At the DFT-HSE06 level, a Zn atom occupying a Li lattice site in tetragonal NaLiPo (P4/nmm, No. 129) (site fraction 1/8) shows a computed largest energy gap near the Fermi level of 1.081 eV and a computed highest occupied to lowest unoccupied eigenvalue gap of 0.000 eV. According to DFT-HSE06, a Bi atom occupying a Cu lattice site in chalcopyrite CuBSe2 (site fraction 1/10) has a computed largest energy gap near the Fermi level of 1.292 eV and a computed highest occupied to lowest unoccupied eigenvalue gap of 0.697 eV. According to B1WC, a Cd atom occupying an Al lattice site (site 2 of 2) in orthorhombic Sc3Ga3Al2N8 (Cmm2, No. 35) (site fraction 1/4) has a computed largest energy gap near the Fermi level of 1.998 eV, a computed highest occupied to lowest unoccupied eigenvalue gap of 0.000 eV, a net spin magnetization integrated over the cell of 0.999 Bohr magnetons and a largest atomic spin magnetic moment of 0.181 Bohr magnetons. According to DFT-r2SCAN, trigonal Ga6SbAs5 (P31m, No. 157) has a computed largest energy gap near the Fermi level of 0.552 eV and a computed highest occupied to lowest unoccupied eigenvalue gap of 0.552 eV. According to DFT-r2SCAN, Te substituting for Se in BaAg2SnS2Se2 (C2) (1 in 8) has a computed largest energy gap near the Fermi level of 0.672 eV and a computed highest occupied to lowest unoccupied eigenvalue gap of 0.672 eV. According to DFT-HSE06, Ta substituting for Mo (site 1 of 2) in Mg3MoO6 (R-3) (1 in 4) has a computed largest energy gap near the Fermi level of 3.530 eV, a computed highest occupied to lowest unoccupied eigenvalue gap of 0.000 eV, a net spin magnetization integrated over the cell of 1 Bohr magnetons and a largest atomic spin magnetic moment of 0.102 Bohr magnetons. At the HSE06+D3(BJ) level, trigonal Hf4ZrS9Se (P3m1, No. 156) shows a computed largest energy gap near the Fermi level of 1.151 eV and a computed highest occupied to lowest unoccupied eigenvalue gap of 1.151 eV. At the DFT-HSE06 level, a Sn atom occupying a Bi lattice site (site 2 of 2) in rhombohedral SrBi2ZrO6 (R3, No. 146) (site fraction 1/8) shows a computed largest energy gap near the Fermi level of 1.930 eV, a computed highest occupied to lowest unoccupied eigenvalue gap of 1.402 eV, a net spin magnetization integrated over the cell of 1 Bohr magnetons and a largest atomic spin magnetic moment of 0.180 Bohr magnetons. According to mBJ, low quartz (silica) has a computed largest energy gap near the Fermi level of 8.536 eV and a computed highest occupied to lowest unoccupied eigenvalue gap of 8.536 eV. In the lab, it shows a band gap of 9.0 eV (quartz, approximate). According to DFT-HSE06, a Cs atom occupying a Ra lattice site (5-fold site) in monoclinic Ra2CaBi2 (Cc, No. 9) (site fraction 1/12) has a computed largest energy gap near the Fermi level of 1.028 eV and a computed highest occupied to lowest unoccupied eigenvalue gap of 0.000 eV. At the DFT-HSE06 level, an Ag atom occupying a Cu lattice site in monoclinic Rb2CuCl2Br2 (P2_1/c, No. 14) (site fraction 1/4) shows a computed largest energy gap near the Fermi level of 2.881 eV. Experimentally, undoped Rb2CuCl2Br2 (Cmce) has an optical gap of 1.88 eV (powder, called the band gap by the source). At the DFT-PBEsol level, P substituting for Se (site 1 of 2) in a sheet of Ge4SSe2Te (1 in 8) shows a computed largest energy gap near the Fermi level of 0.577 eV and a computed highest occupied to lowest unoccupied eigenvalue gap of 0.000 eV.